Ni3Pd3Ge2Si (#189)
functional: DFT (LDA)
formation enthalpy: -0.58 eV/atom

PbMg(CO3)2 (R-3)
functional: hybrid DFT (HSE06)
calculated lowest direct bandgap: 5.93 eV

AlSn2TaO8 (P2)
functional: DFT (r2SCAN)
formation enthalpy: -2.49 eV/atom

PtCu2Au7AlO2 (#156)
functional: DFT (r2SCAN)
calculated bandgap energy: 0.00 eV

cesium palladium bismuth sulfide (CsPd5BiS2) (#123)
functional: DFT (r2SCAN)
volume: 20.9 Å^3/atom

Sr2GaSbO6 (I4/m)
functional: DFT (r2SCAN)
density: 6.30 g cm⁻³
decomposition energy (negative if stable): -13 meV atom⁻¹
cohesive energy (E_coh): 5.07 eV/atom
experiment: density 6.22 g/cm³ (tetragonal)

calcium zirconium fluoride (CaZrF6) (#67)
functional: DFT (r2SCAN)
formation enthalpy: -4.13 eV/atom

indium chromium oxide (InCrO3) (#148)
functional: r2SCAN+U+rVV10
conduction-band density of states effective mass: 0.23 mₑ
minimum energy separation to the next conduction band for states near the CBM: 1.23 eV
m*e along the lightest axis: 0.36 mₑ
heaviest principal electron mass: 0.37 mₑ
vertical energy gap from the conduction band edge to the next band up: 1.36 eV
hole density-of-states effective mass: 4.71 mₑ

Cs3LaI4Br2 (P21/c)
functional: r2SCAN+rVV10
remark: without LO-TO splitting
highest-frequency Γ mode without LO–TO splitting: 149 cm-1

Sr(NH2)2 (#141)
functional: hybrid DFT (HSE06)
calculated bandgap energy: 3.76 eV

TlTaBr6Cl2 (P-1)
functional: hybrid DFT (HSE06)
calculated bandgap energy: 2.49 eV

NaGaH4 (I41/a)
functional: DFT (r2SCAN)
net magnetic moment μ: 0.00 μ_B/atom

BaBiO2I (Cmcm)
functional: r2SCAN, from the elastic constants
vL (polycrystal): 3.10 km s⁻¹
polycrystalline transverse sound velocity: 1.73 km s⁻¹
elastic Debye temperature: 189 K

potassium silver phosphide (KAg2P) (#139)
functional: DFT (r2SCAN)
high-frequency dielectric constant ε∞: 9.01

potassium lithium antimonide (KLi2Sb) (#225)
functional: DFT (r2SCAN)
conduction-band density of states effective mass: 1.57 mₑ
m*e along the lightest axis: 0.475 mₑ
heaviest principal electron mass: 0.475 mₑ
vertical energy gap from the conduction band edge to the next band up: 0.48 eV
hole density-of-states effective mass: 0.931 mₑ
hole effective mass in the lightest direction: 0.438 mₑ

Ba3WO3N2 (#9)
functional: r2SCAN+rVV10
net magnetic moment μ: 0.00 μ_B/atom

eta-MgZn2
functional: DFT (LDA)
volume: 15.2 Å^3/atom
experiment: volume 16.23 Å³/atom (diffraction)

Li2CaF4 (I4/mmm), compare: mixture
functional: RPBE against the same mixture
RPBE formation energy with respect to the mixture of competing phases: 21 meV atom⁻¹

strontium gallium nitride (Sr3Ga2N4) (#52)
functional: r2SCAN, of the electrons alone, at long wavelengths
RI: 2.353
birefringence δ: 0.123

strontium tantalum rhenium oxide (Sr2TaReO6) (#225)
functional: DFT (r2SCAN)
minimum plasma frequency over polarization directions: 3.42 eV
solar absorptance αs (flat surface): 63 %
plasmonic FOM (−Re ε/Im ε) at 633 nm: 0.00
reflectivity at 633 nm: 11 %

magnesium platinum zinc germanide (Mg7Pt8Zn2Ge8) (#160)
functional: r2SCAN, from the optical spectrum
ωp,intra: 4.70 eV

AgCdVO4 (Cc)
functional: at 0 K, r2SCAN
largest linear electro-optic coefficient at constant strain: 2.54 pm/V
largest n³r at constant strain: 25.3 pm/V
clamped (n³r/ε)_max with ε along the field: 2.00 pm/V

barium tantalum sulfide (Ba2TaS4) (#139)
functional: r2SCAN+rVV10
smallest unscreened plasma frequency for any polarisation direction: 1.95 eV
largest plasma energy ħω_p along any direction: 3.03 eV
√⟨v_F²⟩: 3.94 10⁵ m/s
resistivity–mean free path product: 29.9 10⁻¹⁶ Ω m²
ρ × λ (best axis): 27.0 10⁻¹⁶ Ω m²
(ρλ)_max (worst axis): 38.0 10⁻¹⁶ Ω m²

lithium manganese sulfide (LiMnS2) (#123)
functional: DFT (r2SCAN)
√⟨v_F²⟩: 5.50 10⁵ m/s
ω_p²(majority spin) − ω_p²(minority spin): 16.5 eV²

titanium oxide (TiO2) (#10)
functional: DFT (r2SCAN)
net magnetic moment μ: 0.00 μ_B/atom

CsGeBr3 (#36)
functional: DFT (r2SCAN)
density: 3.83 g cm⁻³
decomposition energy (negative if stable): 21 meV atom⁻¹
cohesive energy (E_coh): 2.93 eV/atom

sodium lutetium oxide (NaLuO2) (#166)
functional: hybrid DFT (HSE06)
calculated lowest direct bandgap: 5.49 eV
density: 7.22 g cm⁻³
decomposition energy (negative if stable): -131 meV atom⁻¹

SbSeI (#62)
functional: r2SCAN+rVV10
net magnetic moment μ: 0.00 μ_B/atom

Hg2(CN)Cl (#99)
functional: r2SCAN+rVV10
volume: 27.2 Å^3/atom

vanadium chromium silicide (VCrSi4) (#123)
functional: DFT (r2SCAN)
calculated bandgap energy: 0.00 eV

Ce-Rh-Ga compound Ce2Rh3Ga (#166)
functional: DFT (r2SCAN)
remark: the magnetic order is undecided
max. atomic moment: 0.66 Bohr magnetons
saturation magnetisation μ_0M_s: 0.15 T
abs(P(EF)): 40 %
energy change from FM to the most stable non-FM ordering: 1 meV per magnetic atom

Zn2PF (#122)
functional: DFT (r2SCAN)
net magnetic moment μ: 0.00 μ_B/atom